First-principles data

According to r²SCAN, Cu1 F6 Zr1 (P1̄) has a maximum spin magnetic moment on a single atom of 0.814 Bohr magnetons.

At the MS1 level, Ir1 Nb2 O8 Ru1 (Imm2) shows a maximum spin magnetic moment on a single atom of 0.713 Bohr magnetons.

According to r²SCAN+rVV10, Ba3FeTa2O9 (P-3m1) (+3% biaxial strain in the (0001) plane) (remark: doubtful: the cells may be in different spin or electronic states, so their differences needn't come from the stated change) has a maximum spin magnetic moment on a single atom of 3.635 Bohr magnetons, an energy difference ΔE with respect to the unstrained lattice of 12.05 meV per atom and an average in-plane stress (σxx + σyy)/2 (tensile > 0) of 7.284 GPa.

According to HSE, Ni1 S4 V2 (C2/m) (cell parameters taken from NiAl₂S₄) (remark: doubtful) has a maximum spin magnetic moment on a single atom of 1.634 Bohr magnetons.

According to HISS, Al1 Cr3 Mn2 S8 (R3̄m) has a maximum spin magnetic moment on a single atom of 4.483 Bohr magnetons.

At the LDA level, FePd4 (I4/m) (spins 120° spiral) shows a maximum spin magnetic moment on a single atom of 3.212 Bohr magnetons and a relative energy ΔE (FM start = 0) of 58.21 meV per Fe atom.

At the HSE level, Ba1 Mn1 Na2 O8 P2 (P3̄m1) shows a maximum spin magnetic moment on a single atom of 4.613 Bohr magnetons.

At the r²SCAN+SOC level, beta-Mn2V2O7 (C2/m) (-2.4% biaxial strain in the (001) plane) shows a maximum spin magnetic moment on a single atom of 4.451 Bohr magnetons and a maximum absolute m_orb over all atomic sites of 0.002 Bohr magnetons. In the lab, unstrained Mn2V2O7 (alpha, triclinic, P-1) shows an ordered moment of 5.19 μB (single crystal, for Mn, 4 K, single-crystal neutron diffraction refinement).

At the WC level, F6 Mn2 Pb1 (P3̄1m) shows a maximum spin magnetic moment on a single atom of 4.588 Bohr magnetons.

According to HSE12s, Nb3 S1 Se7 Ti1 (Pm) has a maximum spin magnetic moment on a single atom of 0.735 Bohr magnetons.

At the LDA level, LiVBr4 (P2/m) (spins 120° spiral) shows a maximum spin magnetic moment on a single atom of 1.678 Bohr magnetons and a relative energy (FM start = 0) of 18.76 meV per V atom.

At the GGA-PBEsol level, Mg4ZrNbFe2Rh8 (I4/mmm) shows a maximum spin magnetic moment on a single atom of 3.174 Bohr magnetons.

At the TASK level, β-O (R-3m) (at 0.5 GPa) shows a maximum spin magnetic moment on a single atom of 0.670 Bohr magnetons.

According to LDA+U, Cr1 Rb1 Se4 Sn1 (P1) has a maximum spin magnetic moment on a single atom of 3.318 Bohr magnetons.

According to HSE, Ag2 Ba1 Cu1 F8 (I4̄) has a maximum spin magnetic moment on a single atom of 0.799 Bohr magnetons.

At the LDA+U level, double perovskite Ba₂CoMoO₆ shows a maximum spin magnetic moment on a single atom of 2.702 Bohr magnetons. Experiment gives Ba2CoMoO6 (Fm-3m) an ordered moment of 2 μB (for Co, 4 K, neutron diffraction).

According to LDA, rhombohedral BiFeO3 (R3c) (+2.25% shear strain between [1-100] and [0001]) has a maximum spin magnetic moment on a single atom of 3.832 Bohr magnetons. In experiments on unstrained BiFeO3 (R3c), the ordered moment is 3.8 μB (for Fe, approximate).

According to r²SCAN, Cs2RbCoO6 (Fm-3m) has a maximum spin magnetic moment on a single atom of 1.603 Bohr magnetons.

At the HSEsol level, Sn4 Te10 V1 (P3̄m1) shows a maximum spin magnetic moment on a single atom of 2.227 Bohr magnetons.

At the LDA level, Ni2GeO4 (Fd-3m) shows a maximum spin magnetic moment on a single atom of 1.518 Bohr magnetons. As measured, it has an ordered moment of 2.2 μB (spinel, for Ni, neutron diffraction).

According to r²SCAN, ilmenite-type NiTiO₃ (remark: not the ground state) has a maximum spin magnetic moment on a single atom of 1.656 Bohr magnetons. When it is measured, the ordered moment is 2.25 μB (powder, for Ni, neutron diffraction).

At the GGA-PBEsol level, Ca2MnO3 (Immm) shows a maximum spin magnetic moment on a single atom of 4.357 Bohr magnetons and a median energy of optical excitations of 7.254 eV.

According to PBE+U, HgNi2O4 (Fd-3m) has a maximum spin magnetic moment on a single atom of 1.500 Bohr magnetons.

At the MS-PBEl level, Ag2CoSnS4 (I-42m) shows a maximum spin magnetic moment on a single atom of 2.392 Bohr magnetons.